crystal  space group  case  theory  remark  result  experimental value
BeCdGe2As4  I-4  -  DFT-HSE06  -  calculated max. energy gap near EF 1.044 eV; calculated electronic gap between occupied and empty levels 1.044 eV  -
ordered Ga0.125Al0.875P  #156  neutral Li interstitial (Li_{i}), supercell of 48 atoms  WC  -  calculated max. energy gap near EF 1.540 eV; calculated electronic gap between occupied and empty levels 0.000 eV  -
AlGaInP3  #1  neutral P interstitial (P_{i}), supercell of 24 atoms  PBEsol+D3  -  calculated max. energy gap near EF 0.565 eV; calculated electronic gap between occupied and empty levels 0.000 eV  -
Zn5MgS3Se3  #8  neutral vacancy on the Se sublattice (VSe) (site 1 of 3), supercell of 36 atoms  DFT-HSE06  -  calculated max. energy gap near EF 2.620 eV; calculated electronic gap between occupied and empty levels 2.620 eV  -
K2CdN12  C2/m  neutral N vacancy (site 5 of 6), 45-atom cell  DD-r2SCANH  doubtful  calculated max. energy gap near EF 3.323 eV  -
LiCNS  #62  -  HSE03+SOC  -  calculated max. energy gap near EF 4.582 eV; calculated electronic gap between occupied and empty levels 4.582 eV  -
U2Cs2O7  #12  neutral O interstitial (O_{i}), supercell of 33 atoms  DD-r2SCANH  -  calculated max. energy gap near EF 4.396 eV; calculated electronic gap between occupied and empty levels 4.396 eV  -
orthorhombic Ga2Se3  Imm2  neutral Se vacancy (3-fold site), 45-atom cell  DFT-HSE06  -  calculated max. energy gap near EF 0.846 eV; calculated electronic gap between occupied and empty levels 0.846 eV  undoped Ga2Se3 (phase not stated): band gap = 2.0 eV
ordered Sn0.25Si0.25Ge0.5  #21  -  RS-DDH  -  calculated max. energy gap near EF 0.621 eV; calculated electronic gap between occupied and empty levels 0.621 eV  -
SnPSe3  #7  substitutional Te impurity at the Se site (TeSe) (site 6 of 6), with 4.17% tellurium  DFT-HSE06  doubtful: the cells may differ in a second way, such as a distortion that only some of them made, so their differences needn't come from the stated change  calculated max. energy gap near EF 1.834 eV; calculated electronic gap between occupied and empty levels 1.834 eV  undoped SnPSe3 (Pc): band gap = 2.0 eV (77 K)
chalcopyrite InCuSe2  #122  substitutional Ni impurity at the Cu site (NiCu), with 25% nickel  DFT-HSE06  -  calculated max. energy gap near EF 0.584 eV; calculated electronic gap between occupied and empty levels 0.584 eV; total spin magnetic moment of the cell 1 Bohr magnetons; maximum local spin moment 0.954 Bohr magnetons  undoped InCuSe2 (chalcopyrite, I-42d): band gap = 1.02 eV
Pb2MgS2Se  #139  -  PBEsol+D3(BJ)  -  calculated max. energy gap near EF 0.917 eV; calculated electronic gap between occupied and empty levels 0.917 eV  -